Task: estimate the HSE06 result for CoRuHf$_4$ [I422, no. 97].
Answer: heat of formation -0.27 eV atom⁻¹

Task: estimate the optB88-vdW result for Zn$_3$SnSe$_4$ [R3m, no. 160] (remark: doubtful: it includes the strain energy of another functional's geometry).
Answer: heat of formation -0.56 eV atom⁻¹

Q: What does BEEF-vdW give for Sn2TiTe6 [P-3m1]?
A: The heat of formation is -0.25 eV atom⁻¹.

Q: What does r2SCAN give for Tl$_3$CuAs$_2$Se$_2$ [P$\bar{4}$m2, no. 115]?
A: The heat of formation is -0.11 eV atom⁻¹.

Q: What does rVV10 give for Ge$_2$S$_3$Te [P3m1, no. 156]?
A: The heat of formation is -0.20 eV atom⁻¹.

Q: What does MACE-MPA-0 (machine-learned potential) give for Li2In [Cmcm]?
A: The heat of formation is -0.30 eV atom⁻¹.

Task: estimate the HSE06 result for Cd$_2$SnRb$_2$Te$_4$ [C2/m, no. 12].
Answer: heat of formation -0.74 eV atom⁻¹

Q: What does r2SCAN give for Rb$_4$H$_3$I [Pm$\bar{3}$m, no. 221]?
A: The heat of formation is -0.53 eV atom⁻¹.

Q: What does HSE06 give for NiZrHf$_2$ [P4/mmm, no. 123] (remark: doubtful: it includes the strain energy of another functional's geometry)?
A: The heat of formation is -0.16 eV atom⁻¹.

Task: estimate the PET-OMat-S (machine-learned potential) result for CdMgAs$_4$ [P222$_1$, no. 17] (2 + 2 superlattice).
Answer: heat of formation -0.18 eV atom⁻¹

Task: estimate the SCAN result for CrTi$_4$C$_4$ [I4/m, no. 87] (remark: doubtful: it includes the strain energy of another functional's geometry).
Answer: heat of formation -0.84 eV atom⁻¹

Task: estimate the PET-MAD-S 1.6 (machine-learned potential) result for IrCdRbI$_3$BrCl$_2$ [P1, no. 1].
Answer: heat of formation -1.04 eV atom⁻¹

Task: estimate the PBEsol result for PbCuY$_3$S$_7$ [P6$_3$, no. 173].
Answer: heat of formation -1.40 eV atom⁻¹

Task: estimate the LDA result for CaTaN2 [R-3m] (remark: doubtful: it includes the strain energy of another functional's geometry).
Answer: heat of formation -1.91 eV atom⁻¹
As measured, it has a formation enthalpy of -643.7 kJ/mol, or -1.668 eV/atom (powder, high-temperature oxide melt drop solution calorimetry).

Task: estimate the r2SCAN result for MgSnSb2 [I-42d].
Answer: heat of formation -0.21 eV atom⁻¹

Q: What does rev-vdW-DF2 give for Ni$_3$Fe$_6$SiGe$_2$ [Imm2, no. 44] (remark: doubtful: it includes the strain energy of another functional's geometry)?
A: The heat of formation is -0.18 eV atom⁻¹.

Task: estimate the PBEsol result for LaAgCuIn3 [P-6m2].
Answer: heat of formation -0.27 eV atom⁻¹

Task: estimate the PET-OMat-S (machine-learned potential) result for VMn3Ge2C2 [P3m1].
Answer: heat of formation -0.22 eV atom⁻¹

Task: estimate the LDA result for Y$_4$SrBa$_2$O$_9$ [R3, no. 146] (remark: doubtful: it includes the strain energy of another functional's geometry).
Answer: heat of formation -3.53 eV atom⁻¹

Task: estimate the r2SCAN result for FeW$_5$ [P4/mmm, no. 123].
Answer: heat of formation 0.11 eV atom⁻¹

Q: What does LDA give for Rh$_3$IrYCa [R3m, no. 160] (remark: doubtful: it includes the strain energy of another functional's geometry)?
A: The heat of formation is -0.60 eV atom⁻¹.

Q: What does PBEsol give for Pd$_3$CaGe [P4mm, no. 99]?
A: The heat of formation is -0.67 eV atom⁻¹.

Q: What does PBEsol give for PtSr$_2$Se [P4/mmm, no. 123] (remark: doubtful: two programs disagree under PBEsol)?
A: The heat of formation is -1.25 eV atom⁻¹.

Q: What does PBEsol give for ZnFeMn$_2$ [P4/mmm, no. 123]?
A: The heat of formation is 0.12 eV atom⁻¹.

Q: What does rSCAN give for Ga$_2$S$_5$ [I4/m, no. 87] (remark: doubtful: it includes the strain energy of another functional's geometry)?
A: The heat of formation is -0.43 eV atom⁻¹.

Task: estimate the PBEsol result for Co2PtNi [I4/mmm].
Answer: heat of formation -0.05 eV atom⁻¹

Task: estimate the PET-MAD-S 1.6 (machine-learned potential) result for ZrTa$_2$CN$_2$ [P3m1, no. 156].
Answer: heat of formation -1.17 eV atom⁻¹

Task: estimate the PBEsol+D3(BJ) result for MgSrS$_2$O$_8$ [P$\bar{3}$m1, no. 164] (remark: doubtful: it includes the strain energy of another functional's geometry).
Answer: heat of formation -2.23 eV atom⁻¹

Task: estimate the r2SCAN result for Al$_2$In$_2$As$_3$Sb [Amm2, no. 38].
Answer: heat of formation -0.41 eV atom⁻¹

Q: What does HSE06 give for In$_4$CaSb$_2$ [C2/m, no. 12]?
A: The heat of formation is -0.22 eV atom⁻¹.

Task: estimate the LDA result for CaCdAg4S4 [C2/m].
Answer: heat of formation -0.68 eV atom⁻¹

Task: estimate the LDA result for MgGa2HfO6 [R3] (remark: doubtful: it includes the strain energy of another functional's geometry).
Answer: heat of formation -2.80 eV atom⁻¹